| Compound | Symmetry | Method | Average volume per atom [Å³ per atom] | experimental value |
|---|---|---|---|---|
| SrC2 | P2 | PBEsol | 16.6 | SrC2 (I4/mmm): volume 19.09 Å³/atom (diffraction) |